Computed values

When ruthenium dioxide (RuO₂) (#136) is calculated with PBE, the atomic volume is 11 Å3/atom. Experimentally, it has a volume of 10.45 Å³/atom (diffraction).

When K3AuO (Pm-3m) (at 3 GPa) is calculated with MACE-MPA-0 (machine-learned potential), the atomic volume is 26 Å3/atom. Experimentally, K3AuO (Pm-3m) at ambient pressure has a volume of 28.78 Å³/atom (diffraction).